According to WC, TaRuNiAl [F-43m] has a mean Fermi velocity of 3.200 10⁵ m/s.
At the WC level, orthorhombic Ta<sub>4</sub>NbV<sub>2</sub> [Cmmm] (remark: doubtful: it includes the strain energy of another functional's geometry) shows an energy of mixing from Ta4V3 and Ta4Nb3 in the P6/mmm structure of -1.697 meV/atom.
According to HSE06 hybrid DFT, monoclinic Ag<sub>3</sub>SiF<sub>7</sub> [Cm] (+4.5% biaxial strain in the (100) plane) has a calculated band gap of 3.1 eV.
At the DD-RSH-CAM level, monoclinic K<sub>2</sub>MgGeSe<sub>2</sub>S<sub>2</sub> [C2] shows a calculated band gap of 4.4 eV.
According to DFT (PBEsol), monoclinic LiCu<sub>2</sub>VSeS<sub>3</sub> [Cm] has a highest zone-centre vibration of the computed cell of 471.0 cm⁻¹, an energy of mixing from LiCu2VSe4 and LiCu2VS4 in the P-42m structure of -2.023 meV/atom, a shear modulus (Hill average) of 13.50 GPa, a Young's modulus (Hill average) of 34.84 GPa, a Poisson's ratio (Hill average) of 0.290 and a longitudinal speed of sound in a polycrystal of 3.604 km/s.
At the r2SCAN meta-GGA level, tetragonal Mn<sub>2</sub>Fe<sub>2</sub>Ni [I4mm] (+1% uniaxial strain along [001]) shows a lowest optical phonon at the zone centre (negative if imaginary) of 101.1 cm⁻¹.
At the M08-HX level, monoclinic In<sub>2</sub>BaCl<sub>2</sub>Br<sub>2</sub> [C2/m] (on the lattice of In2PbCl2Br2) shows a calculated smallest direct gap of 4.940 eV.
At the DFT (PBEsol) level, tetragonal PbTa<sub>2</sub>O<sub>6</sub> [P4/mmm] (+2.25% uniaxial strain along [001]) (remark: without LO-TO splitting) shows a highest zone-center phonon of 819 cm-1.
According to MS0, tetragonal AgLu<sub>2</sub>AsSe<sub>2</sub> [I-4m2] has a formation energy of -1.0 eV/atom.
According to BLYP, tetragonal Zr<sub>2</sub>InZn [P4/mmm] has a volume of 21 Å³/atom.
According to HSE06+D3, monoclinic SO<sub>2</sub> [P2<sub>1</sub>] (at 6 GPa) has a calculated band gap of 3.3 eV.
According to r2SCAN meta-GGA, hexagonal SnSe<sub>2</sub> [P6<sub>3</sub>/mmc] (remark: doubtful: it includes the strain energy of another functional's geometry) has an energy relative to the octahedral (1T) structure of 282.2 meV/atom.
At the DFT (PBEsol) level, trigonal Ni<sub>3</sub>Ga<sub>2</sub>Al [P-3m1] shows a resistivity at 300 K of 9 μΩ cm.
According to SevenNet-0 (machine-learned potential), DyTi2Co2 [I4/mmm] (+1.5% uniaxial strain along [100]) (remark: doubtful: it relaxed to a cell whose proportions differ from the given one's by over 8%) has a volume of 17 Å³/atom.
According to r2SCAN meta-GGA, PtMn [Pm-3m] (remark: not the ground state) has a volume of 15 Å³/atom. In experiments on PtMn (P4/mmm), the volume is 13.79 Å³/atom (diffraction).
According to HSE06 hybrid DFT, AlTe [Fm-3m] (+1.5% uniaxial strain along [001]) has a lowest optical phonon at the zone centre (negative if imaginary) of 82.40 cm⁻¹.